Simulation summary

[B3LYP] BiAs₂PSe₂Te₄ (space group Pm) (remark: doubtful): computed direct gap Eg,dir = 0.825 eV
[DD-r²SCANH] ordered MoS₀.₅Se₁.₅ (space group P3m1): computed direct gap Eg,dir = 1.566 eV
[RS-DDH] C₁₃H₁₀N₄Te₅ (space group C2), -1.5% biaxial strain in the (010) plane: computed direct gap Eg,dir = 2.576 eV
[DFT-PBEsol] Ba2PbAsBi (space group Cmc21) (remark: doubtful: the gap is so narrow that the bands may be crossed or inverted): computed direct gap Eg,dir = 0.071 eV
[MS-B86bl] ordered GaI₀.₅Br₀.₅ (space group C2/m), -2.4% biaxial strain in the (001) plane: computed direct gap Eg,dir = 1.010 eV
[rVV10] benzene chromium tricarbonyl (space group P2₁/m), at 1 GPa: computed direct gap Eg,dir = 2.964 eV
[DFT (LDA)] Al₄CN₂O (space group I4̄2m): computed direct gap Eg,dir = 2.441 eV
[DSH] IGZO (space group R3m), -1.5% biaxial strain in the (11-20) plane: computed direct gap Eg,dir = 4.194 eV [measured: unstrained InGaZnO4 (R-3m): band gap = 3.5 eV (single crystal)]
[DFT-PBEsol] magnesium telluride (space group P4₂/mnm), -1% uniaxial strain along [100]: computed direct gap Eg,dir = 2.344 eV [measured: unstrained MgTe (F-43m): band gap = 3.5 eV (quoted in the Experimental column of Table 1)]
[rev-vdW-DF2] CuNCO (space group Pm): computed direct gap Eg,dir = 1.191 eV
[TASK] C₃₈H₂₂ (space group P2₁/c), at 1 GPa: computed direct gap Eg,dir = 1.607 eV
[DFT-HSE06] strontium bismuth oxide SrBi₂O₆ (space group P3̄1m), +3% uniaxial strain along [11-20]: computed direct gap Eg,dir = 2.679 eV, median energy of optical excitations = 8.506 eV
[DFT-HSE06] barium nickelate (space group P6₃mc), +1.5% biaxial strain in the (0001) plane: computed direct gap Eg,dir = 3.160 eV
[DFT-r2SCAN] calcium lead telluride CaPb₂Te₃ (space group P3̄m1): computed direct gap Eg,dir = 1.510 eV
[DFT-HSE06] RuAg2O2F4 (space group C2/m), -1% biaxial strain in the (010) plane: computed direct gap Eg,dir = 2.102 eV
[HSE06+D3(BJ)] C₅H₁₃N₃O₃ (space group P1̄), -2% biaxial strain in the (001) plane: computed direct gap Eg,dir = 5.808 eV, strain-induced change in total energy = 0.985 meV per atom, ⟨σ∥⟩ (tension positive) = -0.811 GPa